crystal  space group  system  measured  functional  remark  cell volume per atom [A^3/atom]
Co₅Ni  P2/m  -  -  EAM (force field)  -  11.6
PdPt₃S₃Te  Pm  -  -  MACE-MPA-0 (machine-learned potential)  -  20.7
Al₂Ga₃InN₆  Cm  -  -  PET-OMat-S (machine-learned potential)  -  12.0
Ba₃O₁₂Sn₄Sr  Pmm2  -2.4% uniaxial strain along [100]  -  rigid-ion Morse (force field)  doubtful  13.7
AlTiW  P-6m2  at 5 GPa  -  EAM (force field)  -  17.2
Ag₉InSn₂  P-6m2  -  -  optB88-vdW  -  20.0
NdMnSi3  P63/mmc  -  -  PBE  -  16.7
BiLiMg  P4/nmm  -  -  PBE+D4  -  23.4
CaMg₂  I4/mmm  -  CaMg2 (P63/mmc): volume 28.62 Å³/atom (diffraction)  PET-OMAD-S (machine-learned potential)  -  27.5
In₂O (indium suboxide)  Pn-3m  -  -  PBE  -  22.1
AsBaCa₂P  P4mm  +1.6% biaxial strain in the (100) plane  -  SevenNet-l3i5 (machine-learned potential)  -  37.9
CSi₃  R3m  -  -  PW91  -  14.9
Cs₂AgSbBr₆ (cesium silver antimony bromide)  P4/mmm  -  -  PET-OMat-S (machine-learned potential)  -  37.7
GdGa2AlO6  R3  +0.75% uniaxial strain along [0001]  -  MACE-MPA-0 (machine-learned potential)  -  10.7
PbSi  P6₃mc  -  -  PET-OMAD-S (machine-learned potential)  -  29.5
Bi₂FeO₆Ru  R3  -3% biaxial strain in the (0001) plane  -  PBE  -  12.7